Simulation summary

[DFT (PBEsol)] monoclinic TiPtNi2Si4 [Pm, monoclinic]: N(E) within ~0.2 eV of EF = 0.479 states/eV per atom
[r2SCAN meta-GGA] orthorhombic WPtPd [Imm2, orthorhombic], biaxially strained by -3.6% in the (001) plane: N(E) within ~0.2 eV of EF = 0.499 states/eV per atom, average electron speed at the Fermi level = 5.512 10⁵ m/s
[DFT (PBEsol)] CsCl-type AuZn, at a pressure of 10 GPa: N(E) within ~0.2 eV of EF = 0.229 states/eV per atom, average electron speed at the Fermi level = 14.69 10⁵ m/s, intraband plasma frequency ωp (isotropic average) = 9.722 eV, ρ0λ averaged over transport directions = 7.872 10⁻¹⁶ Ω m²
[DFT-LDA] tetragonal RuMo4 [I4/mmm, tetragonal]: N(E) within ~0.2 eV of EF = 0.867 states/eV per atom
[r2SCAN meta-GGA] hexagonal ordered Ta0.5Nb0.5P [P-6m2, hexagonal], at a pressure of 8 GPa: N(E) within ~0.2 eV of EF = 0.147 states/eV per atom
[r²SCAN+rVV10] rhombohedral Co2NF [R3m, rhombohedral]: N(E) within ~0.2 eV of EF = 0.288 states/eV per atom, average electron speed at the Fermi level = 3.128 10⁵ m/s, spin polarisation in the vicinity of the Fermi level = 13.33 %, largest local spin magnetic moment μ_spin = 2.043 μB
[r2SCAN meta-GGA] orthorhombic ordered Zr0.2Ti0.8N [Immm, orthorhombic], biaxially strained by +1% in the (001) plane: N(E) within ~0.2 eV of EF = 0.426 states/eV per atom, elastic strain energy = 3.323 meV per atom, mean biaxial stress (tension positive) = 5.565 GPa
[DFT (PBEsol)] MgNb3 [Pm-3n]: N(E) within ~0.2 eV of EF = 1.511 states/eV per atom
[r2SCAN meta-GGA] Hf3TiSe4Te4, sheet: N(E) within ~0.2 eV of EF = 0.173 states/eV per atom
[DFT (PBE)] trigonal NbMoN2 [P-3m1, trigonal], uniaxial strain ∥ [0001]: +3%: N(E) within ~0.2 eV of EF = 0.425 states/eV per atom, uniaxial stress (+ tensile, − compressive) = 19.51 GPa
[r2SCAN meta-GGA] HfPdGe [P4/nmm]: N(E) within ~0.2 eV of EF = 0.681 states/eV per atom
[r2SCAN meta-GGA] LiZnSb [P4/nmm], +1.5% biaxial strain in the (100) plane (remark: doubtful): N(E) within ~0.2 eV of EF = 0.046 states/eV per atom
[r2SCAN meta-GGA] NiAs-type CrTe: N(E) within ~0.2 eV of EF = 0.366 states/eV per atom, average electron speed at the Fermi level = 4.163 10⁵ m/s, spin polarisation in the vicinity of the Fermi level = 99.84 %, largest local spin magnetic moment μ_spin = 3.856 μB [lab value: ordered moment = 2.45 μB (NiAs type, for Cr)]
[DFT (PBEsol)] orthorhombic FePtPdNi [Pmmm, orthorhombic], +1.5% biaxial strain in (010), no Poisson relaxation: N(E) within ~0.2 eV of EF = 0.906 states/eV per atom, average electron speed at the Fermi level = 3.134 10⁵ m/s, spin polarisation in the vicinity of the Fermi level = -56.42 %, largest local spin magnetic moment μ_spin = 3.158 μB, mean biaxial stress (tension positive) = 6.712 GPa
[PBE+D3(BJ)] monoclinic ordered Hf0.5Ti0.5Se2 [C2/m, monoclinic], biaxially strained by -2.25% in the (001) plane: N(E) within ~0.2 eV of EF = 0.216 states/eV per atom, elastic strain energy = 6.136 meV per atom, mean biaxial stress (tension positive) = -1.961 GPa
[TPSS] cubic Co [Fm-3m, cubic]: N(E) within ~0.2 eV of EF = 1.055 states/eV per atom, average electron speed at the Fermi level = 4.084 10⁵ m/s, spin polarisation in the vicinity of the Fermi level = -73.18 %, largest local spin magnetic moment μ_spin = 1.761 μB [lab value: Co (cubic close-packed (fcc), nanocrystalline, Fm-3m): ordered moment = 1.8 μB (film, 21.6 nm, for Co, 300 K, SQUID magnetometry)]